{"compound": "Li2TaNbSe6", "space_group": "R3", "method": "SevenNet-0 (machine-learned potential)", "elastic constant C44 [GPa]": 6.33, "Poisson's ratio (Hill average)": 0.245, "longitudinal speed of sound in a polycrystal [km/s]": 2.066, "transverse speed of sound in a polycrystal [km/s]": 1.200, "elastic Debye temperature [K]": 139.4}
{"compound": "anatase-type SnO2", "method": "r²SCAN", "volume [Å³ per atom]": 13.6, "expt.": "SnO2 (P42/mnm): volume 11.92 Å³/atom (diffraction)"}